Computed values

- IrSi(010) slab [P21/c, monoclinic], 20.5 Å thin film: HISS computed band gap 0.0 eV
- Ru2Co3, (001)-oriented slab, roughly 13 Å in thickness, a {110} face of the cubic parent, outermost ruthenium substituted with copper: HSE computed band gap 0.0 eV
- Mg2AgInTe4 [I-42m, tetragonal], Pb(In) center, 1 of 5 replaced: HLE17 M_tot per cell 0.986 μ_B, max. atomic spin moment ms 0.123 μ_B
- YGe2NbO8 [I-4m2, tetragonal], Fe(Ge) center (site 1 of 2), 1 of 6 replaced: LAK max. atomic spin moment ms 3.385 μ_B
- FeAuSb4 [P21/c], (010) surface, 12.8 Å film: GGA-PBEsol mean NN distance 2.530 Å, film thickness (nucleus to nucleus) 10.59 Å, minimum interatomic distance 2.416 Å
- Ba4HfRu3O12 [R-3m, rhombohedral]: r²SCAN DOS near EF (about ±0.4 eV) 0.301 states/eV per atom, spin polarization near EF -57.23 %, max. atomic spin moment ms 1.174 μ_B
- Bi6TeO12 [R-3], Ge substituting for Bi, 16.7% Ge: DD-RSH-CAM computed widest DOS gap near the Fermi level EF 2.661 eV, computed energy of the lowest unoccupied state relative to the highest occupied state 2.661 eV, M_tot per cell 1 μ_B, max. atomic spin moment ms 0.379 μ_B
- Ca4HfNb3N8 [R-3m, rhombohedral], neutral V(Ca) center (site 1 of 2), supercell of 32 atoms: r²SCAN avg. 1NN radial relaxation around the defect (+ outward, − inward) 0.066 Å, largest displacement of a host atom 0.081 Å
- YAuO2 [R-3m, rhombohedral], neutral Y(i) center, pure-element reservoirs, 28-atom supercell: r²SCAN formation enthalpy -1.9 eV
- LaScSe2 [R-3m], (11-20) surface, 7.9 Å film: r²SCAN work function Φ 2.7 eV
- Co2Pd2Ni5, (100)-oriented slab, around 10 Å in thickness, indices relative to the ordered structure's axes, outermost Co exchanged for Pt: GGA-PBEsol computed band gap 0.0 eV
- Sn4PtS9Se [Cm, monoclinic]: rVV10 volume 23 Å^3/atom
- Sc2ZrNiAu2Al3 [Amm2, orthorhombic]: optB86b-vdW DOS near EF (about ±0.2 eV) 0.466 states/eV per atom
- GaAl3As3Sb [Amm2, orthorhombic], Be(Al) center (next to 2 As and 2 Sb), 1 of 12 replaced: BEEF-vdW (remark: doubtful: it includes the strain energy of another functional's geometry) substitution energy E_sub 0.8 eV
- RhCu3(100) slab [I4/mmm, tetragonal], 3.7 Å thin film: vdW-DF3-opt1 work function Φ 5.1 eV
- Ba2WO5 [Pnma, orthorhombic], Li(W) center, 1 of 4 replaced: r2SCAN+D3(BJ) computed widest DOS gap near the Fermi level EF 2.310 eV, computed energy of the lowest unoccupied state relative to the highest occupied state 0.481 eV; vs measured: undoped Ba2WO5 (Pnma): band gap 3.9 eV (powder, UV-vis diffuse reflectance)
- RaTe, (110) film, about 13 Å thick: r²SCAN VBM depth below vacuum 3.9 eV
- W2MnB2 [P4/mbm], Fe substituting for Mn, 1 in 6: GGA-PBEsol (remark: not the ground state) DOS near EF (about ±0.4 eV) 0.526 states/eV per atom, spin polarization near EF 11.27 %, M_tot per cell 11.34 μ_B, max. atomic spin moment ms 1.749 μ_B
- Ag2ZnF5 [Cmcm], (001) surface, 10.6 Å film: HSE (remark: doubtful: it includes the strain energy of another functional's geometry) surface energy per unit area 0.1 J m⁻²
- Ga2AlAs3 [C2]: HSE computed min. direct gap 1.732 eV
- Pt6NiZn2(001) slab [Fmmm, orthorhombic], 11.7 Å thin film: r²SCAN DOS near EF (about ±0.2 eV) 0.883 states/eV per atom
- HfH2Se2(010) slab [C2/m, monoclinic], 11.4 Å thin film: HSE surface energy per unit area 0.4 J m⁻²
- MoW3Au8 [Imm2, orthorhombic]: GGA-PBEsol formation energy 0.3 eV per atom
- W3Cr(110) slab [Fm-3m, cubic], 8.7 Å thin film: r2SCAN+rVV10 work function Φ 5.0 eV
- CoPt3Cu2 [Pmm2], (110) surface, 4.3 Å film: GGA-PBEsol DOS near EF (about ±0.2 eV) 1.267 states/eV per atom, max. atomic spin moment ms 2.007 μ_B
- SnSe2, Cl(Se) center in a sheet, 1 of 24 replaced: HSE work function Φ 5.0 eV
- InGa2Al3Sb6 [Pm], neutral Ga vacancy (site 1 of 2), 48-atom cell, from the pure elements: LDA (remark: doubtful: it includes the strain energy of another functional's geometry) formation enthalpy 2.4 eV
- ScS(10-10) slab [P63/mmc, hexagonal], 9.2 Å thin film: HSE DOS near EF (about ±0.2 eV) 0.496 states/eV per atom
- HfTiVSe6 [Cm, monoclinic]: r2SCAN+D3(BJ) average interlayer spacing 6.095 Å
- Rh3Si(101) slab [I4/mcm, tetragonal], 8.6 Å thin film: r2SCAN+SOC surface energy per unit area 2.1 J m⁻²
- LaSnBi2 [P4/mmm], neutral Sn interstitial, 32-atom cell, from the pure elements: r²SCAN (remark: doubtful: the cell, or its vacuum, may be too small for this result) formation enthalpy 1.6 eV
- Pb8S5Se3 [P-1], Bi substituting for Se (site 1 of 2), 1 in 6: GGA-PBEsol cell parameter a 4.233 Å, lattice parameter b 9.478 Å, c-axis length 11.22 Å, doped-site bond distance d_avg, averaged over the 6 nearest neighbours 3.103 Å, volume change per atom 0.543 %